Simulation summary

NaCl-type CdTe, -0.75% biaxial strain in the (110) plane by LDA => density of states within about 0.2 eV of the Fermi energy 0.500 states/eV per atom, average electron speed at the Fermi level 5.737 10⁵ m/s
Al5Ni2RhCo2 in Amm2, #38, +0.5% biaxial strain in the (010) plane by PBEsol => V/N 12 Å³/atom
Am4AsP3 in Pm-3m, #221 by r2SCAN => density of states within about 0.2 eV of the Fermi energy 1.460 states/eV per atom, electron spin polarization in an energy window around EF 98.11 %, maximum spin magnetic moment on a single atom 5.983 μB
C30H18 in P2_1/c, #14, at 2 GPa by HSE06+D3 => calculated band gap 3.1 eV
Co2WV3Ge3 in Amm2, #38 by HSE06 => E_f -0.1 eV per atom
Ir7RhNi2 in P3m1, +3% uniaxial strain along [0001], other dimensions held by PBEsol (remark: doubtful: the average over energy may be far from the value at the Fermi level itself, and can even change the other way) => density of states within about 0.2 eV of the Fermi energy 1.498 states/eV per atom
Zn4CuAg in C2/m, #12 by HSE06 (remark: doubtful: it relaxed to a cell whose proportions differ from the given one's by over 8%) => V/N 15 Å³/atom
NiPdZr4 in I422, #97 by PBEsol => bulk modulus 133 GPa
Li2InGaSSe3 in P1 by PBEsol => E_f -0.9 eV per atom
La2Ir3NiP4 in P-4m2 by r2SCAN+rVV10 => calculated band gap 0.0 eV
Pd6FeMg in P4/mmm, #123 by PET-OMat-S (machine-learned potential) => C44 76.45 GPa, Hill-averaged Poisson ratio 0.338, longitudinal acoustic velocity (polycrystalline average) 4.529 km/s, transverse wave speed cT in a polycrystalline solid 2.239 km/s, Debye temperature from elastic wave velocities 302.6 K
Al4CoRh2Ru in R-3m, #166 by r2SCAN => V/N 13 Å³/atom
PbFe7 in I4/mmm, #139 by MACE-MPA-0 (machine-learned potential) => E_f 0.2 eV per atom
gamma-TeO2 in P212121, +6.75% shear strain between [010] and [100] by HSE06 => calculated minimum direct band gap 4.529 eV, E_strained − E_unstrained 5.754 meV/atom, shear stress 1.650 GPa; vs expt.: unstrained TeO2 (alpha-TeO2 (paratellurite), P41212): smallest direct gap 3.79 eV (powder, diffuse reflectance spectroscopy)
monoclinic WO3 in P21/c, +1.5% shear strain between [010] and [001] by HISS => mh* (harmonic average over directions) 1.494 m0
GaIn4P5 in I-4, #82 by SevenNet-l3i5+D3(BJ) (machine-learned potential) => lowest zone-centre optic mode frequency (negative when imaginary) 79.11 cm-1
PdMn3Nb2 in P6_3/mmc, #194 by PBEsol => lowest zone-centre optic mode frequency (negative when imaginary) 78.78 cm-1
Ir4Fe in R-3m by r2SCAN (remark: doubtful: two programs disagree under PBEsol) => V/N 14 Å³/atom
TlHF2 in R-3m, #166 by N12 => calculated minimum direct band gap 4.934 eV
BiBaSe2F in P4/nmm, #129 by HSE06 => cell length a 4.254 Å, c-axis length 15.01 Å, ρ 6.400 g/cm³, mean NN distance 2.705 Å
Sr2ZrSnO6 in C2/m by SevenNet-0 (machine-learned potential) => lowest zone-centre optic mode frequency (negative when imaginary) 74.82 cm-1
Pt5S in C2/m, #12 by HISS => density of states within about 0.2 eV of the Fermi energy 0.566 states/eV per atom
Ir7Pt in Fmm2, +1.5% uniaxial strain along [001] by r2SCAN => maximum first-shell bond length around platinum 2.771 Å, ⟨ε⊥⟩ -0.412 %
RuWTi2N4 in P-6m2, #187 by HSE06 => V/N 10 Å³/atom